When CaNbO3 (Pm-3m) (under 20 GPa pressure) is calculated with r²SCAN, the N(E) within ~0.2 eV of EF is 0.211 states/eV per atom. When a sheet of WSSe (+3% uniaxial strain in its plane, at right angles to a shortest lattice vector) is calculated with LDA, the effective mass of electrons is 0.35 m_0. We ran PBE on CrCoB8 (C2/m) and found that its average distance from the Co site to its 12 nearest neighbors is 2.153 Å. When Hf2SSeTe2 (C2/m) is calculated with SevenNet-0 (machine-learned potential), the mean atomic volume is 28 Å³/atom. We ran r²SCAN on HfZrTi2Si4 (Pmmm) and found that its mean atomic volume is 16 Å³/atom. We ran PBEsol on HfCoIr2Si4 (Pm) (biaxially strained by +3% in the (001) plane) and found that its unit-cell edge length a is 5.655 Å, its unit-cell edge length b is 3.782 Å, its c lattice constant is 5.562 Å, its theoretical density is 10.45 g/cm3, its mean NN distance is 2.367 Å and its smallest first-neighbour distance of cobalt is 2.238 Å. We ran PBEsol on HgIn (R-3m) (biaxially strained by -2.4% in the (0001) plane) and found that its lowest zone-centre optic mode frequency (negative when imaginary) is 61.63 cm⁻¹. We ran r²SCAN on K2AgSbBr6 (Fm-3m) (under 2 GPa pressure) and found that its unit-cell edge length a is 10.89 Å, its theoretical density is 4.049 g/cm3, its mean NN distance is 2.937 Å, its smallest first-neighbour distance of silver is 2.704 Å, its maximum first-shell Ag–neighbour separation r_max is 2.704 Å and its change in cell volume is -6.284 %. We ran PBE on L10 NiFe (initialized in the P4/mmm phase) and found that its mean atomic volume is 11 Å³/atom. In the lab, it shows a volume of 11.49 Å³/atom (diffraction). When ordered In0.5Al0.5Sb (P3m1) is calculated with PBEsol, the computed Eg^dir is 0.406 eV. We ran SevenNet-0 (machine-learned potential) on CrN (I4/mmm) and found that its mean atomic volume is 9 Å³/atom. In the lab, CrN (Fm-3m) shows a volume of 8.92 Å³/atom (diffraction). We ran LDA on NbCo2Al (P4/mmm) (remark: without LO-TO splitting) and found that its highest optical phonon frequency at Γ is 356 cm⁻¹. When FeTeSe (Pmn21) (biaxially strained by +2% in the (001) plane) is calculated with PBE, the average in-plane stress (σxx + σyy)/2 (tensile > 0) is 4.649 GPa. We ran PBEsol on Al3CuS3Te2 (P-62m) and found that its mean atomic volume is 28 Å³/atom. We ran PBE on ZrAlCSi (R3m) and found that its unit-cell edge length a is 3.198 Å, its c lattice constant is 19.97 Å, its theoretical density is 4.460 g/cm3 and its mean NN distance is 2.324 Å. We ran PBE on PtRu2GaAl2 (Cmmm) (under 5 GPa pressure) and found that its DOS at EF is 0.215 states/eV per atom.